{"formula": "cubic Ga3 Lu1", "sg": "No. 221", "xc": "r²SCAN", "elastic constant C44 [GPa]": 43.27, "Poisson's ratio (Hill average)": 0.258, "longitudinal speed of sound in a polycrystal [km/s]": 3.931, "transverse speed of sound in a polycrystal [km/s]": 2.245, "elastic Debye temperature [K]": 283.1, "observed": "Debye temperature 232 K (cubic AuCu3-type, single crystal, calorimetric, specific heat)"}
{"formula": "rhombohedral Al1 As1 Ga1 Sb1", "sg": "No. 160", "xc": "PET-OMAD-S (machine-learned potential)", "elastic constant C44 [GPa]": 28.13}
{"formula": "cubic Ag3 Mg1", "sg": "No. 221", "case": "lattice fixed to that of MgPd3", "xc": "GGA-PBE", "elastic constant C44 [GPa]": 75.64, "Poisson's ratio (Hill average)": 0.360, "longitudinal speed of sound in a polycrystal [km/s]": 4.841, "transverse speed of sound in a polycrystal [km/s]": 2.262, "elastic Debye temperature [K]": 301.8}
{"formula": "trigonal ordered Hg0.5Zn0.5Se", "sg": "No. 156", "xc": "LDA", "remark": "doubtful", "elastic constant C44 [GPa]": 17.93, "Poisson's ratio (Hill average)": 0.356, "longitudinal speed of sound in a polycrystal [km/s]": 3.522, "transverse speed of sound in a polycrystal [km/s]": 1.667, "elastic Debye temperature [K]": 191.4}
{"formula": "LaHfTaO6", "sg": "P312", "xc": "PET-OMat-S (machine-learned potential)", "elastic constant C44 [GPa]": 51.52, "Poisson's ratio (Hill average)": 0.319, "longitudinal speed of sound in a polycrystal [km/s]": 5.267, "transverse speed of sound in a polycrystal [km/s]": 2.715, "elastic Debye temperature [K]": 370.9}
{"formula": "hexagonal As1 Be2 K2 Sb1", "sg": "No. 187", "xc": "LDA", "remark": "doubtful", "elastic constant C44 [GPa]": 22.69, "Poisson's ratio (Hill average)": 0.206, "longitudinal speed of sound in a polycrystal [km/s]": 5.020, "transverse speed of sound in a polycrystal [km/s]": 3.053, "elastic Debye temperature [K]": 351.7}
{"formula": "tetragonal B1 N2 Sc1", "sg": "No. 123", "xc": "PET-OMAD-S (machine-learned potential)", "elastic constant C44 [GPa]": 147.8}
{"formula": "rhombohedral As2 Pd2 Sr1 Zr1", "sg": "No. 160", "xc": "PET-OMat-S (machine-learned potential)", "elastic constant C44 [GPa]": 15.87, "Poisson's ratio (Hill average)": 0.353, "longitudinal speed of sound in a polycrystal [km/s]": 3.942, "transverse speed of sound in a polycrystal [km/s]": 1.877, "elastic Debye temperature [K]": 222.6}